Computed values

Formula	Symmetry	Method	V/N [Å^3/atom]	measured
4H-ZnS	P63mc	PBE	20.1	volume = 19.81 Å³/atom (4-layer polytype, diffraction)
Ga4As3P	P-43m	PET-OMAD-S (machine-learned potential)	22.0	-